We ran DFT (PBEsol) on V₄Zn₅ (I4/mmm, tetragonal) (biaxially strained by +0.8% in the (001) plane) and found that its volume is 13.5 Å³/atom. Measurements on unstrained V4Zn5 (I4/mmm) find a volume of 14.22 Å³/atom (diffraction).